DFT results

DFT-PBEsol predicts that orthorhombic TiNiSi in Pnma (ε<sub>biax</sub> = -2% in the (001) plane) has a maximum first-shell bond length around nickel of 2.854 Å and a lattice strain perpendicular to the (001) planes of 1.433 %. DFT-PBEsol predicts that Cd<sub>2</sub>GeSiO<sub>6</sub> in R3 has a formation energy per atom of -1.83 eV/atom. DFT-PBE gives wurtzite LiCl (under 2 GPa) an atomic volume of 19.5 Å³/atom. When LiCl (Fm-3m) at ambient pressure is measured, the volume is 17.00 Å³/atom (diffraction). rev-vdW-DF2 gives Pb<sub>3</sub>NiTe<sub>4</sub> in R3m an atomic volume of 31.1 Å³/atom. DFT-PBEsol predicts that ThCr2Si2-type CeNi<sub>2</sub>As<sub>2</sub> has an atomic volume of 16.0 Å³/atom. DFT-r2SCAN gives MgCo<sub>2</sub>O<sub>4</sub> in Pmmn (ε<sub>biax</sub> = -1.2% in the (100) plane) a unit cell dimension a of 5.584 Å, a lattice constant b of 9.811 Å, a c lattice constant of 4.755 Å, a density of 5.257 g cm⁻³, an average nearest-neighbor distance of 1.903 Å and a d<sub>min</sub>(Mg–first shell) of 2.015 Å. DFT-PBEsol gives TaTiCN in R3m an atomic volume of 10.2 Å³/atom. SevenNet-0 (machine-learned potential) predicts that Zn<sub>3</sub>InScO<sub>6</sub> in R3m has an elastic constant C<sub>44</sub> of 39.18 GPa, a Voigt-Reuss-Hill Poisson ratio ν<sub>VRH</sub> of 0.355, a longitudinal wave velocity of the polycrystalline aggregate of 6.103 km s⁻¹, an aggregate shear-wave velocity V<sub>S</sub> of 2.890 km s⁻¹ and a θ<sub>D</sub>^el of 412.8 K. DFT-PBE predicts that rutile HfO<sub>2</sub> (under 12 GPa) has a relative volume variation of -4.972 %. DFT (LDA) predicts that Ge<sub>3</sub>Si<sub>5</sub> in Amm2 (uniaxial strain ε = -2.4% along [010]) has a softest optical mode frequency at q = 0 (negative if unstable) of 71.87 cm⁻¹. GFN1-xTB (tight binding) predicts that 8H-SiC in P63mc (-4.5% uniaxial strain along [0001]) has a direction-averaged hole mass m<sub>h</sub> (harmonic mean) of 0.758 mₑ, an E(ε) − E(0) of 31.54 meV/atom and a uniaxial tensile stress (negative in compression) of -20.03 GPa. In experiments on unstrained SiC (4H, P63mc), the hole mass is 1 m_e (300 K). DFT (LDA) gives r-BN in R3m an elastic constant C<sub>33</sub> of 29.15 GPa and an elastic constant C<sub>44</sub> of 6.33 GPa. MACE-MPA-0 (machine-learned potential) gives SnCSi<sub>2</sub>O<sub>8</sub> in C2 (ε<sub>biax</sub> = -0.75% in the (001) plane) an atomic volume of 12.5 Å³/atom. DFT-PBE gives LiNbO3-type MgSiO<sub>3</sub> a direction-averaged hole mass m<sub>h</sub> (harmonic mean) of 1.832 mₑ, a G<sub>VRH</sub> of 137.6 GPa, an isotropic Young's modulus in the Voigt–Reuss–Hill (VRH) scheme of 339.8 GPa, an elastic constant C<sub>11</sub> of 445.7 GPa and an elastic constant C<sub>12</sub> of 148.1 GPa. In experiments on MgSiO3 (enstatite, orthorhombic pyroxene), the shear modulus is 75.7 GPa (298 K, isotropic average). In experiments on MgSiO3 (phase not stated), the Young's modulus is 90 GPa (ceramic). GFN1-xTB (tight binding) predicts that Ga6AlInP8 in Pm (-1.6% uniaxial strain along [010]) has an atomic volume of 22.5 Å³/atom. DFT-PBE predicts that La<sub>2</sub>ScTiO<sub>6</sub> in P4/mmm (under 4.5 GPa) has an atomic volume of 12.6 Å³/atom. DFT-PBE predicts that RhCo3Ni4Al8 in P4/mmm (+2.4% uniaxial strain along [001]) has a D(E) averaged from about 0.4 eV below to about 0.4 eV above E<sub>F</sub> of 0.489 states/eV per atom. PET-OMAD-S (machine-learned potential) predicts that Cd3Hg3S3TeSe2 in P31m has an atomic volume of 27.6 Å³/atom. DFT-PBEsol gives LiPb<sub>2</sub>ReO<sub>6</sub> in Fm-3m (remark: without LO-TO splitting) a highest-frequency Γ mode without LO–TO splitting of 820 cm⁻¹. PET-OMat-S (machine-learned potential) predicts that Ag<sub>2</sub>AuBi in F-43m has an elastic constant C<sub>11</sub> of 60.16 GPa, an elastic constant C<sub>12</sub> of 77.96 GPa and an elastic constant C<sub>44</sub> of 10.83 GPa. PBE+U predicts that MnTlOF<sub>3</sub> in P2<sub>1</sub> has an atomic volume of 15.0 Å³/atom. DFT (LDA) predicts that Pt<sub>2</sub>SSe<sub>2</sub>Te in P3m1 has a formation energy per atom of -0.02 eV/atom. PET-MAD-S 1.6 (machine-learned potential) gives La<sub>2</sub>SbF<sub>2</sub>Cl in P4mm a formation energy per atom of -3.05 eV/atom. DFT (LDA) gives Li<sub>2</sub>Au in I4/mcm a D(E) averaged from about 0.2 eV below to about 0.2 eV above E<sub>F</sub> of 0.301 states/eV per atom.